Calculated properties

Task: estimate the r2SCAN result for ZnBeO2 in Pna21, #33.
Answer: phononic thermal conductivity κph parallel to the crystallographic a axis at 300 K from the BTE at the r2SCAN level 21.36 W m-1 K-1, component of the lattice thermal conductivity tensor along b at 300 K (DFT-r2SCAN, BTE) 23.94 W m-1 K-1, lattice thermal conductivity κL in the c direction at 300 K from the phonon BTE with the r2SCAN functional 24.92 W m-1 K-1, Λ at κ_cum/κL = 0.5 (r2SCAN phonon BTE, 300 K) 221.5 nm, lattice contribution to the thermal conductivity at 300 K (directional average, single isotope per element, r2SCAN + BTE) 24.61 W m-1 K-1 and τ_4ph⁻¹/τ_tot⁻¹ for heat-carrying modes (r2SCAN-BTE, T = 300 K) 3.9 %

Q: What does r2SCAN give for BaSi6N8 in Imm2?
A: The static dielectric constant ε0 is 10.7.

Q: What does r2SCAN give for PbGe3 in P-4m2, #115?
A: The bulk modulus B0 is 53 GPa.

Q: What does r2SCAN+U give for MgV2O5 in Cmcm, #63?
A: The E_f is -2.63 eV atom⁻¹.

Q: What does r2SCAN+U give for Ca2Pd3O8 in C2/m, #12?
A: The a-axis lattice thermal conductivity κ_lat at 300 K (r2SCAN+U, phonon BTE) is 12.08 W m-1 K-1, the b-axis κL at 300 K from the phonon BTE with r2SCAN+U is 21.44 W m-1 K-1, the κph ∥ c (300 K, BTE, r2SCAN with Hubbard U) is 21.27 W m-1 K-1, the lattice thermal conductivity along the most conductive direction at 300 K (BTE, r2SCAN+U) is 21.44 W m-1 K-1, the mean free path at which the normalized cumulative κph reaches 0.5 at 300 K in r²SCAN+U BTE calculations is 73.1 nm and the average κL at 300 K without isotope scattering (r2SCAN+U, phonon BTE) is 18.41 W m-1 K-1.

Task: estimate the r2SCAN result for zircon-type ThSiO4.
Answer: E_f -3.63 eV atom⁻¹
As measured, it has a formation enthalpy of -2144 kJ/mol, or -3.703 eV/atom (powder, 298 K, oxide melt solution calorimetry).

Task: estimate the r2SCAN result for MgIr7 in Fm-3m, #225.
Answer: net magnetic moment μ 0.00 μB/atom

Task: estimate the r2SCAN result for CaCu6In6 in Immm, #71.
Answer: atomic volume 17.5 Å3/atom

Task: estimate the the Bethe-Salpeter equation for an X-ray absorption spectrum (on r2SCAN's bands) result for CdCN2 in R-3m, #166.
Answer: σ_abs at the first N K-edge XAS peak (BSE) 2.12 Mb

Task: estimate the PBE0 result for KZrF5 in P21/c, #14.
Answer: static dielectric constant ε0 5.7

Task: estimate the OFR2 result for Mn in Im-3m, #229.
Answer: net magnetic moment μ 0.00 μB/atom

Q: What does perturbation theory (r2SCAN) give for ZnAlPS in R3m, #160?
A: The ε_inf specified in the AMSET settings is 6.3.

Task: estimate the Boltzmann equation in the hybrid HSE06 result for CuCd2AlTe4 in I-4, #82 (temperature: 300).
Answer: average lattice thermal conductivity at 300 K from the Boltzmann transport equation (HSE06) 4.78 W m-1 K-1, lowest principal lattice thermal conductivity (LTC) at 300 K from an HSE06 phonon BTE calculation 4.46 W m-1 K-1, max-to-min anisotropy ratio of the phonon thermal conductivity at 300 K from HSE06 BTE calculations 1.11, mean ratio of phonon linewidth to phonon frequency at 300 K from the Boltzmann equation with HSE06 force constants 1.40 % and ratio of coherences' conductivity κC to total lattice thermal conductivity at 300 K (Boltzmann equation, HSE06) 2.00 %

Q: What does r2SCAN give for InVO4 in Cmcm, #63?
A: The phonon thermal conductivity κph in the direction where it is highest, from the Boltzmann equation with r2SCAN at 300 K is 14.90 W m-1 K-1.

Task: estimate the HSE06 result for CsTaN2 in I-42d.
Answer: theoretical minimum vertical gap between the valence and conduction bands 3.26 eV, theoretical band gap with SOC 3.14 eV, mass per unit volume 6.66 g/cm^3 and energy above the lowest-energy combination of other phases -182 meV per atom
In the lab, CsTaN2 (Fd-3m) shows a band gap of 2.2 eV (powder, diffuse reflectance).

Task: estimate the r2SCAN+rVV10, harmonic result for Ba3Zn2As4 in C2/m.
Answer: one-dimensional root-mean-square displacement of zinc at 298 K from r2SCAN 0.108 Å

Q: What does strained cells' stresses (r2SCAN) give for In3AlP4 in P-43m, #215?
A: The longitudinal elastic constant supplied to AMSET is 124 GPa.

Q: What does Boltzmann equation in the hybrid HSE06 give for LiY2TlO in P4/mmm, #123?
A: The ratio of coherences' conductivity κC to total lattice thermal conductivity at 300 K (Boltzmann equation, HSE06) is 2.71 % and the mean ratio of phonon linewidth to phonon frequency at 300 K from the Boltzmann equation with HSE06 force constants is 2.93 %.

Task: estimate the Boltzmann equation in r2SCAN, with Mg's mass set to 65.4 result for B3 MgSe (temperature: 300, mass of: Mg, mass: 65.4).
Answer: off-diagonal share of the phonon thermal conductivity at 300 K from r2SCAN Boltzmann transport with one atomic species assigned a different mass 1.00 %, four-phonon scattering fraction for heat-carrying modes at 300 K from the Boltzmann transport equation with r2SCAN and an altered atomic mass for one element 13.0 %, mean free path Λ50 at which the normalized cumulative κ_lat reaches 0.5 (r²SCAN BTE, one element's mass modified, T = 300 K) 59.8 nm, a-axis lattice thermal conductivity κ_lat at 300 K with mass substitution on one element (r2SCAN, phonon BTE) 17.91 W m-1 K-1, κl,b (300 K, BTE, r2SCAN, mass substitution on one element) 17.91 W m-1 K-1 and lattice thermal conductivity along the c axis at 300 K (BTE, r2SCAN, one element's mass modified) 17.91 W m-1 K-1

Task: estimate the r2SCAN result for open-framework Si (Si24) in Cmcm.
Answer: E_f 0.11 eV atom⁻¹

Q: What does Boltzmann equation in the hybrid HSE06 give for In2MoO6 in P42/mnm, #136?
A: The ratio of coherences' conductivity κC to total lattice thermal conductivity at 300 K (Boltzmann equation, HSE06) is 11.84 %, the max-to-min anisotropy ratio of the phonon thermal conductivity at 300 K from HSE06 BTE calculations is 1.07, the smallest eigenvalue of the HSE06 κl tensor at 300 K is 5.57 W m-1 K-1, the mean ratio of phonon linewidth to phonon frequency at 300 K from the Boltzmann equation with HSE06 force constants is 4.59 % and the average lattice thermal conductivity at 300 K from the Boltzmann transport equation (HSE06) is 5.84 W m-1 K-1.

Q: What does r2SCAN give for the Mg6Se5S (10-1) surface in C2/m, #12?
A: The surface energy per unit area is 0.40 J/m^2.

Q: What does r2SCAN give for NiV4S8 in C2/m, #12?
A: The maximum local moment m_max is 1.38 μB, the magnetisation μ0M is 0.00 T and the energy by which FM order is favored over the best competing order is -5 meV per magnetic atom.

Task: estimate the r2SCAN result for ErMnNi4 in F-43m, #216.
Answer: E_f -0.36 eV atom⁻¹

Task: estimate the r2SCAN result for SrLaMgRuO6 in Pc, #7.
Answer: theoretical bandgap 1.18 eV

Q: What does r2SCAN give for KPdP in P21/c, #14?
A: The G-modulus is 14 GPa and the Young modulus is 35 GPa.

Task: estimate the r2SCAN+rVV10 result for the ScInTe2 (10-17) surface in R-3m, #166.
Answer: surface energy per unit area 0.40 J/m^2

Task: estimate the r2SCAN result for DyMnFe in Imma, #74.
Answer: bulk modulus B0 60 GPa

Task: estimate the HSE06 result for CaGd2Te4 in P2/m.
Answer: theoretical minimum vertical gap between the valence and conduction bands 1.29 eV

Task: estimate the r2SCAN+U result for Sr3Cr2O7 in I4/mmm.
Answer: mass per unit volume 5.41 g/cm^3 and energy above the lowest-energy combination of other phases 6 meV per atom

Task: estimate the r2SCAN's bands fitted to HSE06's (with spin-orbit coupling) result for Li2MgGeTe4 in I-4.
Answer: bandgap of the input band structure (HSE06 with SOC) 1.66 eV

Q: What does Eliashberg theory (on r2SCAN's linear response, with PBEsol's spin-orbit correction) give for NaMg4Sn2 in P42/mnm, #136?
A: The electronic heat capacity coefficient calculated with r2SCAN, after any correction for spin-orbit interaction is 5.55 mJ/(mol K²), the superconducting transition temperature from anisotropic Eliashberg theory in r2SCAN, including any correction for spin-orbit coupling is 0.3 K, the electron-phonon interaction constant λ is 0.42, the superconducting transition temperature from isotropic Eliashberg theory is 0.2 K, the clean-limit λL (r2SCAN, SOC-corrected where applicable) is 70 nm and the ξ_clean is 3294 nm.